First-principles data

## Al4Ta3C6 in R-3m
PET-OMat-S (machine-learned potential) results
C44: 137.8 GPa

## rock-salt hafnium(III) nitride in Fm3̄m, No. 225
DFT-PBE results
C44: 115.5 GPa
νH: 0.260
polycrystalline P-wave velocity: 5.909 km/s
S-wave velocity of the polycrystalline material: 3.366 km/s
Debye temperature from elastic constants: 490.4 K
measured: C44 150 GPa (295 K, neutron scattering), Poisson's ratio 0.25 (cubic), Debye temperature 291 K (NaCl type, 298 K, diffraction, X-ray Debye-Waller factors)

## ordered Cd₀.₅Zn₀.₅Se in P3m1, No. 156
PET-OMAD-S (machine-learned potential) results
C44: 17.46 GPa
νH: 0.341
polycrystalline P-wave velocity: 3.839 km/s
S-wave velocity of the polycrystalline material: 1.886 km/s
Debye temperature from elastic constants: 215.1 K

## Ni₉Pt₂Pd in P4/mmm, No. 123
EAM (force field) results
C44: 100.6 GPa

## Li₂AgAl in Fm3̄m, No. 225
RPBE results
C44: 47.45 GPa
νH: 0.292

## Ba₃Sc₂O₆ in I4/mmm, No. 139
MACE-MPA-0 (machine-learned potential) results
C44: 39.87 GPa
νH: 0.303
polycrystalline P-wave velocity: 5.387 km/s
S-wave velocity of the polycrystalline material: 2.866 km/s
Debye temperature from elastic constants: 368.6 K

## ZrTiAs2 in P-6m2, P-6m2 order with 9% unlike pairs
PET-OMat-S (machine-learned potential) results
C44: 106.4 GPa
highest phonon frequency at q = 0 for the cell used in the calculation: 283.9 cm-1
energy difference ΔE with respect to the P6̄m2 arrangement having 27% dissimilar-atom pairs: 5.736 meV/atom

## B₂SbAs in P4̄m2, No. 115
SevenNet-0 (machine-learned potential) results
C44: 65.48 GPa
νH: 0.317
Vickers hardness HV from an empirical formula: 7.682 GPa
polycrystalline P-wave velocity: 5.814 km/s
S-wave velocity of the polycrystalline material: 3.009 km/s
Debye temperature from elastic constants: 396.9 K